| Crystal | Symmetry | System | experiment | Method | Average volume per atom [Å³/atom] |
|---|---|---|---|---|---|
| Co2AsO3(AsO4) | R3 | no spin | Co2AsO3(AsO4) (P-1): volume = 11.81 Å³/atom (295 K, diffraction) | r²SCAN+U | 12.4 |